We ran r2SCAN+rVV10 on Sc2Te in C2/m and found that its bulk modulus is 69 GPa.

In experiments on Zn2V2O7 (C2/c), the bulk modulus is 58 GPa (powder, synchrotron XRD under pressure). When α-zinc pyrovanadate is calculated with DFT (r2SCAN), the bulk modulus is 62 GPa.

When orthorhombic AuCu$_{5}$ in Cmmm is calculated with DFT (r2SCAN), the bulk modulus is 161 GPa.

We ran DFT (r2SCAN) on trigonal Ga$_{2}$CaH$_{2}$ in P$\bar{3}$m1 and found that its bulk modulus is 54 GPa.

We ran DFT (r2SCAN) on Li5ScO4 in P2/m and found that its bulk modulus is 109 GPa.

When monoclinic yttrium tungstate in C2/c is calculated with DFT (r2SCAN), the bulk modulus is 80 GPa.

We ran DFT (r2SCAN) on WFe2 in P63/mmc and found that its bulk modulus is 228 GPa.

We ran DFT (r2SCAN) on tetragonal ZnPdTi$_{4}$ in P4/mmm and found that its bulk modulus is 135 GPa.

We ran DFT (r2SCAN) on tetragonal Be$_{3}$Co in P4/mmm and found that its bulk modulus is 157 GPa.

We ran DFT (r2SCAN) on monoclinic InHg$_{2}$AgS$_{4}$ in Cm and found that its bulk modulus is 55 GPa.

We ran DFT (r2SCAN) on monoclinic rubidium tungstate in C2/m and found that its bulk modulus is 29 GPa.

When KC3O4N3 in C2/m is calculated with r2SCAN+rVV10, the bulk modulus is 29 GPa.